According to SevenNet-l3i5 (machine-learned potential), monoclinic Pb2SSe [C2/m, no. 12] has a ΔEf of -0.6 eV/atom.
According to rev-vdW-DF2, molybdite (molybdenum trioxide) (+1% uniaxial strain along [100]) has an a-axis length of 14.28 angstrom, a cell length b of 3.700 angstrom, a c lattice constant of 3.899 angstrom, a calculated density of 4.641 g cm⁻³, a nearest-neighbor distance averaged over all atoms of 1.770 angstrom and a minimum first-shell distance around Mo of 1.684 angstrom. Measurements on MoO3 (Pnma) find a = 13.856, b = 3.698, c = 3.962 Å (diffraction, on the paper's own axes). Measurements on unstrained MoO3 (orthorhombic, Pnma) find a density of 4.69 g/cm³.
According to DFT-PBE, LiSbTi2S6 [R3] (remark: doubtful: the k-points may have missed a band edge, or a crossing of bands) has an electron effective mass of 1.09 m_e.
According to DFT-PBE, cubic SnSiO4 [F-43m, no. 216] has an average volume per atom of 23 Å3/atom.
At the DFT-PBE level, cubic Y2MnSe4 [Fd-3m, no. 227] shows a calculated density of 4.673 g cm⁻³, a nearest-neighbor distance averaged over all atoms of 2.652 angstrom, an a-axis length of 11.60 angstrom and an average distance from the Mn site to its 4 nearest neighbors of 2.566 angstrom.
At the DFT-PBEsol level, CdSO4 [Cmcm] (on the lattice of MgSO4) shows a nearest-neighbor distance averaged over all atoms of 1.582 angstrom and an average distance from the Cd site to its 6 nearest neighbors of 2.184 angstrom.
At the rev-vdW-DF2 level, monoclinic MnSb2S4 (-1.5% biaxial strain in the (001) plane) shows an average volume per atom of 22 Å3/atom. When unstrained MnSb2S4 (Pnma) is measured, the volume is 22.45 Å³/atom (diffraction).
At the PBE0 level, orthorhombic Al5P2As3 [Imm2, no. 44] (on the lattice of Ga5P2As3) shows a calculated band gap of 2.7 eV.
At the r2SCAN+D3(BJ) level, monoclinic Mo4S4SeTe3 [Pm, no. 6] shows a calculated band gap of 0.9 eV.
At the WC level, indium antimonide (-1% uniaxial strain along [110]) shows an E_strain of 0.741 meV atom⁻¹ and a longitudinal stress in uniaxial tension (+) or compression (−) of -0.548 GPa.
According to DFT-PBE, Ti4WCN4 [P3m1] has a density of states within about 0.2 eV of the Fermi energy of 0.582 states/eV per atom, an electron spin polarization in an energy window around EF of 24.10 % and a largest local spin magnetic moment μ_spin of 0.543 Bohr magnetons.
At the DFT (LDA) level, rhombohedral ZnCdGaAl3O8 [R3m, no. 160] (-0.75% biaxial strain in the (0001) plane) shows an electron effective mass of 0.31 m_e.
At the PET-OMat-S (machine-learned potential) level, ZrB2 [P6/mmm] (on the lattice of AlB2) (remark: without LO-TO splitting) shows a maximum zone-center phonon frequency (no LO-TO splitting) of 954 1/cm.
According to DFT-PBEsol, hexagonal dicalcium stannide [P6_3/mmc, no. 194] has an average volume per atom of 29 Å3/atom.
According to MACE-MPA-0 (machine-learned potential), trigonal TiMoN2 [P-3m1, no. 164] (P-3m1 order with 62% unlike pairs) has an average volume per atom of 10 Å3/atom.
According to GFN1-xTB (tight binding), anatase titanium dioxide [I4_1/amd, no. 141] (+1% uniaxial strain along [001]) has an average volume per atom of 10 Å3/atom. In the lab, unstrained TiO2 (I41/amd) shows a volume of 11.37 Å³/atom (298 K, diffraction).